Computed values

- ordered Zr0.5Hf0.5O2 (#115): DFT-PBEsol calculated energy band gap 4.25 eV
- Ge3Si5 (Amm2): DFT (LDA) calculated energy band gap 0.36 eV
- HfZr2TaS8 (#10), keeping the HfZr2TaSe8 lattice: PBE+D3(BJ) calculated energy band gap 0.00 eV
- rutile CrO2 (#136): DFT-PBE (remark: not the ground state) calculated energy band gap 0.00 eV
- 2H-WSe2 (P63/mmc), -2% biaxial strain in the (0001) plane: GW (G₀W₀@PBE) calculated energy band gap 1.26 eV; vs experiment: unstrained WSe2 (P63/mmc): band gap = 1.2 eV (indirect)
- ordered Cd0.25Zn0.75S0.75Se0.25 (#156), ε_biax = +4.5% in the (0001) plane, all other strains zero: PBE0@PBE calculated energy band gap 2.97 eV
- Ba2TiSnO6 (#123), at a pressure of 4 GPa: DFT (LDA) calculated energy band gap 2.59 eV
- willemite-II Si3N4: DFT (LDA) calculated energy band gap 3.92 eV; vs experiment: Si3N4 (amorphous): band gap = 5.0 eV (298 K)
- rock-salt CaS: GW (G₀W₀@PBE) calculated energy band gap 4.20 eV; vs experiment: band gap = 4.41 eV
- GeTeS4 (#65): DFT-PBEsol calculated energy band gap 0.00 eV
- ordered MnSe0.5Te0.5 (#187), +0.8% (0001) biaxial strain: DFT-PBE calculated energy band gap 0.00 eV; vs experiment: MnSe0.5Te0.5 (alloy, P63mc): band gap = 2.7 eV (film, UV-visible optical transmission)
- CdZnSeTe (P3m1), +2.25% biaxial strain in the (11-20) plane: DFT-HSE06 calculated energy band gap 1.30 eV
- Pt2CdSe3 (P-3m1): DFT (LDA) calculated energy band gap 0.00 eV
- LiMnSnO4 (#26), ferromagnetic (001) planes stacked antiferromagnetically: HSE03 calculated energy band gap 2.35 eV
- HgZn5Se6 (Pm): HSE06@PBE calculated energy band gap 1.60 eV
- KAs4O6Br (#191): DFT-PBE calculated energy band gap 2.75 eV
- RuPd (R-3m): revTPSS calculated energy band gap 0.00 eV
- ordered Mg0.25Zn0.75O (#166): DFT-HSE06 calculated energy band gap 3.16 eV; vs experiment: Mg0.25Zn0.75O (alloy, P63mc): band gap = 3.83 eV (film, optical absorption)
- ZrPtS4, sheet, -1% uniaxial strain in its plane, at right angles to a shortest lattice vector: DFT-PBEsol calculated energy band gap 0.69 eV
- WMoS3Se (P3m1), -1% biaxial strain in the (0001) plane: PBE0@PBE calculated energy band gap 1.89 eV
- Sn3Zr3N8 (Imm2): HSE06@PBE calculated energy band gap 2.11 eV
- FeAsCl (#31): r2SCAN0 calculated energy band gap 2.31 eV
- ordered Ga0.5Al0.5As0.5P1.5 (#156): WC calculated energy band gap 0.00 eV
- ordered Hf0.25Zr0.75O2 (#115), shear strain of +2.25% between the [001] and [110] directions: PBE0@PBE calculated energy band gap 6.88 eV